When the (110) facet of rutile germanium(IV) oxide (thickness t = 9.5 Å) is calculated with PBEsol, the electron affinity is 6.6 eV. When the (0001) facet of rhombohedral elemental bismuth (thickness t = 3.9 Å) is calculated with PBEsol, the electron affinity is 4.2 eV. We ran RPBE on a two-dimensional structure of zirconium(IV) selenide and found that its electron affinity is 5.0 eV. When the (112̄0) facet of GaBSb₂ (No. 156) (thickness t = 7.9 Å) is calculated with PBE+D3, the electron affinity is 4.0 eV. We ran revTPSS on the (110) facet of chalcopyrite cadmium germanium diarsenide (No. 122) (thickness t = 4.2 Å) and found that its electron affinity is 4.3 eV. We ran PBE on the (010) facet of Li₂TaNbO₆ (No. 38) (thickness t = 10.0 Å) and found that its electron affinity is 4.5 eV. We ran LDA on a two-dimensional structure of ScBiSb₂Te₆ (No. 8) (2 layers thick) (remark: doubtful) and found that its electron affinity is 5.3 eV. When the (010) facet of ZrTiS₄ (No. 11) (thickness t = 3.7 Å) is calculated with HSE06, the electron affinity is 4.6 eV. When the (110) facet of orthorhombic tridymite (silicon(IV) oxide) (No. 20) (thickness t = 4.3 Å) is calculated with WC, the electron affinity is 2.7 eV. In experiments on SiO2 (amorphous), the electron affinity is 0.9 eV (298 K). We ran PBE+D3(BJ) on a two-dimensional structure of In₃Se₂S (No. 8) (layer number N = 1) and found that its electron affinity is 4.4 eV. We ran PBEsol on the (110) surface of zinc-blende InP (F-43m) (22.8 Å film) and found that its electron affinity is 4.3 eV. Experimentally, it has an electron affinity of 4.4 eV ((110) face, derived from the photoelectric threshold). When the (112̄0) facet of magnesium tin nitride (No. 160) (thickness t = 6.7 Å) is calculated with PBE, the electron affinity is 4.3 eV.